KMgHF2 in No. 123 was studied in DD-RSH-CAM, where its computed excess of the least direct gap over the band gap by DD-RSH-CAM equals 0.22 eV. Within hybrid DFT (HSE06), HAsO2 in No. 14 is found to have a computed least direct gap of 5.08 eV. Within DFT (r2SCAN), Ce4MgCo6Ge6 in No. 229 is found to have a volume of 17.4 Å³/atom. Zr2PNI2 in No. 11 was studied in r2SCAN+D4, where its net moment equals 0.00 μB/atom. Within Boltzmann equation in PET-MAD, on a structure that the potential relaxed and DFT didn't, K3AgGe4 in No. 59 (temperature: 300) is found to have a mean lattice thermal conductivity at 300 K by the Boltzmann equation in a learned potential of 0.76 W/(m K), a lattice thermal conductivity in its best direction at 300 K by the Boltzmann equation in a learned potential of 1.03 W/(m K), a lattice thermal conductivity in its worst direction at 300 K by the Boltzmann equation in a learned potential of 0.62 W/(m K), a ratio of the best direction's lattice thermal conductivity to the worst's at 300 K by the Boltzmann equation in a learned potential of 1.65, a mean lattice thermal conductivity with one isotope of each element at 300 K by the Boltzmann equation in a learned potential of 0.76 W/(m K) and a mean width of the phonons, as a share of their frequency, at 300 K by the Boltzmann equation in a learned potential of 4.6 %. KLiZnO2 in No. 156 was studied in DD-r2SCANH with spin-orbit coupling, where its excess of the least direct gap over the band gap by DD-r2SCANH equals 0.00 eV. PbTiO3 in No. 167 was studied in r2SCAN+rVV10, where its net moment equals 0.00 μB/atom. AgAuCl4 in No. 140 was studied in r2SCAN+rVV10, where its field gradient Vzz at Cl equals 27.12 10²¹ V/m², its asymmetry η of the gradient at Cl equals 0.34, its quadrupole resonance frequency of ³⁵Cl equals 27.29 MHz and its quadrupole coupling of ³⁵Cl equals 53.57 MHz. Within DFT (LDA), Sc3B4 in No. 166 is found to have a density of 3.65 g/cm³ and a states at Fermi level of 0.72 per eV per atom. CsPb2Ta3O10 in No. 123 was studied in DFT (r2SCAN), where its density equals 8.57 g/cm³, its energy above competing phases equals 14 meV/atom and its cohesive energy equals 6.28 eV/atom. ZrNiCuSn in No. 216 was studied in DFT (r2SCAN), where its energy of formation equals -0.37 eV/atom. Ba7HfSn6O21 in No. 166 was studied in a calculation of effective masses (r2SCAN on HSE06's structure, without spin-orbit coupling), where its mean hole mass equals 2.16 mₑ, its density-of-states mass of the electrons equals 0.28 mₑ, its electron mass in the lightest direction equals 0.24 mₑ, its electron mass in the heaviest direction equals 0.45 mₑ, its electrons' distance to the next band at their edge equals 1.42 eV and its density-of-states mass of the holes equals 6.40 mₑ. CsKCd3O4 in Cm was studied in DFT (r2SCAN), where its static permittivity equals 11.2. Within r2SCAN+rVV10, ScCrS3 in No. 161 is found to have a net moment of 0.60 μB/atom. IO2F in No. 9 was studied in DFT (r2SCAN), where its largest coupling of a longitudinal thickness vibration equals 36.9 %, its largest longitudinal piezoelectric strain coefficient equals 47.0 pC/N, its largest longitudinal piezoelectric stress coefficient equals 1.36 C/m², its largest longitudinal piezoelectric voltage coefficient equals 396.2 mV m/N, its hydrostatic piezoelectric coefficient equals 43.4 pC/N and its largest piezoelectric shear coefficient equals 74.9 pC/N. Na3Ge3AsP2 in No. 160 was studied in DFT (r2SCAN), where its density equals 3.46 g/cm³ and its energy above competing phases equals 34 meV/atom. Within optB86b-vdW, HgPtO2 in R-3m is found to have a volume of 16.3 Å³/atom. Within r2SCAN+rVV10, Rb2CdGe4 in Imm2 is found to have a volume of 35.8 Å³/atom. Within phonons alone in PBEsol, at 300 K, HfSb2 in No. 140 is found to have a mean free path of electrons at 300 K of 15.9 nm. Within hybrid DFT (HSE06), ThOSe in P4/nmm is found to have a computed band gap of 1.57 eV. Experiment gives ThOSe (P4/nmm) a band gap of 1.65 eV (single crystal, single-crystal optical absorption). Within r2SCAN+rVV10, Na4CaBi2 in No. 166 (remark: without LO-TO splitting) is found to have a top optical phonon of 210 cm-1. AgIBr in No. 2 (wavelength: 700, thickness: 10) was studied in r2SCAN, from the optical spectrum, where its plasma energy of the free electrons equals 3.51 eV. KTl(SeH)2 in No. 87 was studied in DFT (r2SCAN), where its net moment equals 0.00 μB/atom. Within DFT (r2SCAN), Li3In3W2O12 in R3 (remark: without LO-TO splitting) is found to have a top optical phonon of 881 cm-1.